Simulation summary

AlGa5P6 (space group Cm, monoclinic), biaxial ε_∥ = +3%, (001) plane
functional: DFT (PBEsol)
cell volume per atom: 20.9 Å³ per atom

Cd4YSbO4 (space group P4/mmm, tetragonal)
functional: PET-OMAD-S (machine-learned potential)
cell volume per atom: 17.5 Å³ per atom

PbC3 (space group P-4m2, tetragonal)
functional: DFT (PBEsol)
cell volume per atom: 11.8 Å³ per atom

Ta5NbP6 (space group P-6)
functional: BLYP
cell volume per atom: 19.2 Å³ per atom

8H-SiC (space group P6_3mc, hexagonal), P63mc configuration 1 prior to optimization
functional: PET-OMAD-S (machine-learned potential)
cell volume per atom: 10.3 Å³ per atom
observed: volume 10.34 Å³/atom (8-layer polytype, diffraction)

TaTiO4 (space group I-4m2, tetragonal), uniaxial strain ∥ [100]: +1%
functional: DFT (PBE)
cell volume per atom: 12.7 Å³ per atom

Ru2PtNi9 (space group P4/mmm)
functional: DFT (PBE)
cell volume per atom: 11.9 Å³ per atom

VTaLi2O6 (space group R-3, rhombohedral)
functional: MACE-MPA-0+D3(BJ) (machine-learned potential)
cell volume per atom: 10.0 Å³ per atom

SnNiO3 (space group R3c, rhombohedral)
functional: SevenNet-l3i5 (machine-learned potential)
cell volume per atom: 11.4 Å³ per atom

K4P3Br3 (space group Cm, monoclinic), at 1.5 GPa
functional: DFT (PBE)
cell volume per atom: 35.4 Å³ per atom

CdMnSeTe (space group Cm)
functional: SevenNet-l3i5 (machine-learned potential)
cell volume per atom: 30.6 Å³ per atom

PtCu6Al (space group R-3m)
functional: SevenNet-l3i5 (machine-learned potential)
cell volume per atom: 12.6 Å³ per atom

HgBa2CuO4 (space group P4/mmm)
functional: DFT (PBEsol)
cell volume per atom: 18.0 Å³ per atom

TiSiO4 (space group Cmmm, orthorhombic), uniaxial strain ∥ [001]: +4.5%
functional: SevenNet-l3i5 (machine-learned potential)
cell volume per atom: 9.5 Å³ per atom

InB3N4 (space group Imm2, orthorhombic)
functional: PBE+D3(BJ)
cell volume per atom: 11.4 Å³ per atom

Ag3IrTi4 (space group P4/mmm, tetragonal)
functional: DFT (PBEsol)
cell volume per atom: 16.2 Å³ per atom

HfGe2SiO8 (space group C2, monoclinic)
functional: DFT (PBEsol)
cell volume per atom: 17.0 Å³ per atom

WTa (space group Cmmm, orthorhombic)
functional: DFT-LDA
cell volume per atom: 16.1 Å³ per atom

Cs2SnBr3I3 (space group Fmm2)
functional: PET-MAD-S 1.6+D3(BJ) (machine-learned potential)
cell volume per atom: 39.3 Å³ per atom

AlF3 (space group Pm-3m)
functional: r²SCAN+D3(BJ)
cell volume per atom: 11.8 Å³ per atom
observed: AlF3 (R-3c): volume 10.90 Å³/atom (diffraction)

TiGeSi2N4O2 (space group P1, triclinic)
functional: MACE-MPA-0 (machine-learned potential)
cell volume per atom: 13.5 Å³ per atom

PdPtSbCd (space group P3m1, trigonal)
functional: DFT (PBE)
cell volume per atom: 20.8 Å³ per atom

ordered Cd0.75Zn0.25Te (space group P-43m, cubic)
functional: SevenNet-0 (machine-learned potential)
cell volume per atom: 34.6 Å³ per atom

Zr10Cr3Ge (space group Ama2)
functional: DFT (PBE)
cell volume per atom: 20.6 Å³ per atom